Ag2InBS4 (space group I-4, #82) by DFT (r2SCAN) => mass density 4.82 g/cc, formation energy ΔEcp relative to the most competing phases 23 meV atom⁻¹, cohesive energy (E_coh) 3.72 eV/atom
1T-ZrTe2 (space group P-3m1) by r²SCAN+rVV10 => degree of elongation of the equilibrium particle shape 1, equilibrium morphology flatness 3.25, Wulff area ratio A_{hkl}/A_total for the dominant form 54 %, weighted surface energy γ̄ (Wulff shape) 0.35 J m⁻², nanoparticle formation energy (size 5 nm) -0.946 eV/atom, sphericity of the Wulff shape 0.74
LuMgGaS4 (space group Imma, #74) by DFT (r2SCAN) => mass density 4.36 g/cc, formation energy ΔEcp relative to the most competing phases 119 meV atom⁻¹, cohesive energy (E_coh) 4.46 eV/atom
Zr3V3C (space group Fd-3m, #227), (100) surface by DFT (r2SCAN) => surface energy γ 2.05 J m⁻²
Ti8N5 (space group P-4m2, #115), dilute Pd impurity by DFT (r2SCAN) => E_sol(Pd_N) 2.73 eV, heat of solution of palladium on the nitrogen sublattice at the solubility limit 3.60 eV, ΔV per Pd-for-N substitution 19.0 Å^3
SrGd2BeO5 (space group Pna21) by DFT (r2SCAN) => incompressibility 143 GPa
Mg4Mo2O9 (space group C2/c, #15) by HSE06, on the structure from r²SCAN => electronic dielectric constant 4.12
AlWO4 (space group C2/m, #12), (20-1) surface by DFT (r2SCAN) (remark: on (20−1), C next to Al, H to O) => r2SCAN activation energy for dissociation of adsorbed CH4 1.12 eV, Ea(CH4(g) dissociative adsorption, r2SCAN) 0.947 eV, TS energy for CH4 bond scission calculated with the r2SCAN meta-GGA 0.95 eV
MoSe2 (space group P6_3/mmc, #194) by HSE06+D3 => calculated bandgap 1.22 eV [measured: band gap 1.1 eV (layer-type)]
Cu2CdGeS4 (space group Pc, #7) by r²SCAN+rVV10 => mean atomic volume 19.6 Å3/atom [measured: Cu2CdGeS4 (Pmn21): volume 19.85 Å³/atom (diffraction)]
YAg2Zn3 (space group P6/mmm), (10-13) surface by DFT (r2SCAN) => work function φ 4.03 eV
Sr2Au6Zn3 (space group R-3c, #167) by DFT (r2SCAN) => mean atomic volume 20.5 Å3/atom
Mg2SnSe4 (space group I-4, #82) by r²SCAN+rVV10 => formation energy per atom -0.97 eV/atom
RbNaS (space group P4/nmm, #129) by DFT (r2SCAN) => E_form of the lowest-energy stoichiometric antisite pair 1.35 eV
CaGa4O7 (space group C2/c) by a calculation of effective masses (r²SCAN on HSE06's structure, without spin-orbit coupling) => magnitude of the exchange splitting of the conduction band edge 0.00 eV, vertical energy gap from the conduction band edge to the next band up 2.96 eV, smallest separation ΔE_min to the next band for near-edge hole states 0.24 eV, smallest principal effective mass of holes 0.98 mₑ, splitting between the spin-up and spin-down valence band maxima 0.00 eV, splitting between the top two valence bands at the VBM 0.32 eV
HfNi6Si4 (space group R-3m), (20-25) surface, no spin by DFT (PBEsol) => work function φ 4.89 eV
Cr4GeS8 (space group F-43m, #216) by DFT (r2SCAN) => mass density 3.71 g/cc, formation energy ΔEcp relative to the most competing phases 19 meV atom⁻¹, cohesive energy (E_coh) 4.07 eV/atom
In3AsTe3 (space group Cm, #8) by hybrid DFT (HSE06) => calculated minimum direct band gap 0.45 eV, calculated Eg (with SOC) 0.36 eV
HoCo4Ni (space group P-6m2) by DFT (r2SCAN) => incompressibility 156 GPa
ZrNiSn (space group P6_3mc, #186) by DFT (r2SCAN) => shear modulus 73 GPa, Young's modulus E 182 GPa [measured: ZrNiSn (half-Heusler, F-43m): shear modulus 75.1 GPa (isotropic polycrystal, printed as c44, RUS), Young's modulus 214 GPa (polycrystal, RUS)]
Pd2AuBi (space group Pmma, #51) by r²SCAN+rVV10 => average vacancy-set energy 0.41 eV
Ag2SiTe3 (space group Imm2), (100) surface by r²SCAN+rVV10 => surface energy γ 0.30 J m⁻²
defect chalcopyrite HgIn2Te4 by hybrid DFT (HSE06) => magnetization M 0.00 μB/atom
Mg8NiAl15O32 (space group R-3m, #166) by DFT (r2SCAN) => formation energy per atom -3.15 eV/atom
PaHfTc2 (space group Fm-3m, #225), (211) surface by r²SCAN+rVV10 => surface energy γ 2.16 J m⁻²
Hf2Zn3Al3 (space group Pmmm, #47) by DFT (r2SCAN) => calculated bandgap 0.00 eV
Pt5ZnAl2 (space group Cmmm, #65) by r²SCAN+rVV10 => mass density 15.85 g/cc, formation energy ΔEcp relative to the most competing phases 3 meV atom⁻¹, cohesive energy (E_coh) 5.80 eV/atom, density of states at the Fermi level 0.14 per eV per atom
TiNb3N6 (space group P2_1/m, #11) by DFT (r2SCAN) => calculated bandgap 0.00 eV
HgCdTe2 (space group I-42d) by DFT (r2SCAN) => mass density 6.68 g/cc, formation energy ΔEcp relative to the most competing phases 5 meV atom⁻¹, cohesive energy (E_coh) 1.90 eV/atom
WMo3 (space group Fm-3m, #225), (110) surface by DFT (r2SCAN) => work function φ 4.63 eV
Mg3SeS2 (space group Cc, #9) by the study of doping limits (r²SCAN, against HSE06's band edges) => n-type doping limit below the conduction band minimum -0.659 eV, Fermi-level limit for hole doping, measured upward from the top of the valence band 0.47 eV
MnFe2Ga3 (space group P4/mmm) by DFT (r2SCAN) => average vacancy-set energy 0.86 eV